Calculated properties

L21 CuRh<sub>2</sub>Sn | MACE-MPA-0 (machine-learned potential) | cell volume per atom 15.1 Å3/atom [measured: volume 14.51 Å³/atom (diffraction)]
zinc-blende GaN (F-43m) | DFT-HSE06 | computed VBM–CBM gap 3.04 eV [measured: band gap 3.3 eV (zincblende, 0 K)]
WMoTe<sub>4</sub> (P-6m2, #187), external pressure of 4 GPa | rev-vdW-DF2 | a-axis lattice constant 3.474 Å | c lattice constant 13.50 Å | crystallographic density D<sub>x</sub> 9.298 g/cm3 | avg. NN distance r<sub>NN</sub> 2.714 Å | avg. NN distance at the Te site (3 neighbors) 2.714 Å
Pt7Ni (P2/m) | MEAM (force field) (remark: without LO-TO splitting) | maximum zone-center phonon frequency (no LO-TO splitting) 206 cm⁻¹
GeSi9 (R3m), -1.5% biaxial strain in the (0001) plane | SevenNet-0 (machine-learned potential) | cell volume per atom 20.3 Å3/atom
Ti<sub>2</sub>SiGe (P2<sub>1</sub>/m, #11), (001) plane strained biaxially by +1% | PET-OMat-S (machine-learned potential) | cell volume per atom 15.7 Å3/atom
full-Heusler Li<sub>2</sub>NaSb | DFT (LDA) | cell volume per atom 18.4 Å3/atom
CdVF<sub>5</sub> (Cmcm, #63) | PBE+U | formation energy -2.90 eV atom⁻¹
TiSi<sub>2</sub>O<sub>6</sub> (C2, #5), (001) plane strained biaxially by +1.5% | RPBE | hole effective mass (harmonic mean over directions) 3.247 m_e | energy relative to the unstrained structure 1.392 meV/atom | average in-plane stress (tensile positive) 0.993 GPa
anatase HfO<sub>2</sub> (I4<sub>1</sub>/amd, #141) | DFT-PBE | cell volume per atom 14.3 Å3/atom [measured: HfO2 (P21/c): volume 11.53 Å³/atom (diffraction)]
NiCO3 (R-3c) | DFT-PBEsol (remark: not the ground state) | cell volume per atom 8.7 Å3/atom [measured: volume 9.05 Å³/atom (diffraction)]
hcp Hf (P63/mmc) | SCAN | cell volume per atom 21.7 Å3/atom [measured: volume 22.38 Å³/atom (diffraction)]
NbMoN2 (Cm) | PET-MAD-S 1.6 (machine-learned potential) | cell volume per atom 10.4 Å3/atom
TaNbN (P3m1, #156) | DFT-PBEsol | DOS within ~0.2 eV of E<sub>F</sub> 0.373 states/eV per atom | ⟨v<sub>F</sub>⟩ 6.467 10⁵ m/s
In<sub>2</sub>GaAlP<sub>2</sub>As<sub>2</sub> (Pm, #6), (010) plane strained biaxially by +1.2% | DFT-PBE (remark: doubtful: the gap is so narrow that the bands may be inverted) | hole effective mass (harmonic mean over directions) 0.086 m_e
Si2N2O (Cmc21) | HSE06@PBE | computed minimum vertical band gap 6.647 eV
SiGe (R3m, #160) | PET-MAD-S 1.6 (machine-learned potential) (remark: without LO-TO splitting) | maximum zone-center phonon frequency (no LO-TO splitting) 462 cm⁻¹ [measured: Si0.5Ge0.5 (diamond-type random alloy, Fd-3m): highest zone-centre phonon 490 cm⁻¹ (film, 300 K, Raman scattering)]
Mg<sub>2</sub>CuZnO<sub>4</sub> (P4/mmm, #123), in the Mg<sub>2</sub>CdZnO<sub>4</sub> lattice | HSE03 | computed VBM–CBM gap 0.00 eV
CdHgIn<sub>2</sub>Al<sub>2</sub>O<sub>8</sub> (Pm, #6), (001) plane strained biaxially by -2.4% | PET-OMAD-S (machine-learned potential) | cell volume per atom 12.0 Å3/atom
InGaAlP<sub>3</sub> (P3m1, #156), (0001) plane strained biaxially by +1% | HSE06@PBE | computed VBM–CBM gap 1.85 eV
Sc<sub>2</sub>SnO<sub>5</sub> (Cmcm, #63) | DFT-PBEsol | cell volume per atom 13.4 Å3/atom
Hg<sub>2</sub>SSe (P3m1, #156) | PET-OMat-S (machine-learned potential) | C44 12.98 GPa | Poisson's ratio (Hill) 0.351 | polycrystalline longitudinal elastic wave velocity v<sub>l</sub> 2.956 km/s | transverse elastic wave velocity in the polycrystal 1.415 km/s | Debye temperature from elastic wave velocities 154.3 K
Cd<sub>2</sub>SSe (R3m, #160), under biaxial strain of +1.5% in the (0001) plane, other dimensions fixed | Stillinger-Weber (force field) | energy relative to the unstrained structure 5.099 meV/atom | average in-plane stress (tensile positive) 2.020 GPa
AlTaO<sub>4</sub> (Cmc2<sub>1</sub>, #36) | DFT-PBE | cell volume per atom 12.3 Å3/atom [measured: AlTaO4 (C2/m): volume 11.73 Å³/atom (diffraction)]